Computed values

When C3MoSiTi (space group No. 156) is calculated with r²SCAN, the a is 3.278 Å and the c is 15.60 Å.
We ran GGA-PBEsol on Co4Ni3Ru (space group No. 47) and found that its a is 3.514 Å, its unit-cell edge length b is 3.532 Å and its c is 6.937 Å.
When F5PdPt (space group No. 15) is calculated with r²SCAN, the a is 7.827 Å, the unit-cell edge length b is 11.62 Å and the c is 5.431 Å.
We ran r²SCAN on HfPdZn2 (space group No. 216) and found that its a is 6.315 Å, its density is 10.96 g/cm^3, its mean nearest-neighbour (NN) spacing is 2.735 Å and its closest atom–atom distance is 2.735 Å.
When the Al_Sn defect in Cd3O8Sn2Zn (space group No. 44) (1 out of 4) is calculated with r²SCAN, the a is 6.276 Å, the unit-cell edge length b is 6.307 Å, the c is 9.199 Å, the ⟨dNN⟩ (dopant site, 6-fold coordination) is 1.979 Å and the relative change in volume per atom is -3.098 %.
We ran r²SCAN on Cu substituting for Ru (site 2 of 3) in La2Ru3CoGa4 (space group C222) (1 in 9) and found that its a is 6.156 Å, its unit-cell edge length b is 6.175 Å, its c is 9.693 Å, its ⟨dNN⟩ (dopant site, 4-fold coordination) is 2.465 Å and its relative change in volume per atom is 0.029 %.
We ran HSE on B3Ca4LaO10 (space group No. 8) and found that its a is 8.156 Å, its unit-cell edge length b is 16.08 Å, its c is 3.633 Å and its conventional unit cell angle β is 101.5 degrees. Experimentally, it has a = 8.168, b = 16.081, c = 3.63 Å (X-ray diffraction, on the paper's own axes).
We ran r²SCAN on Hf substituting for W in WGe2 (space group I4/mmm) (1 in 9) and found that its a is 3.338 Å, its c is 8.247 Å, its ⟨dNN⟩ (dopant site, 10-fold coordination) is 2.765 Å and its relative change in volume per atom is 1.699 %.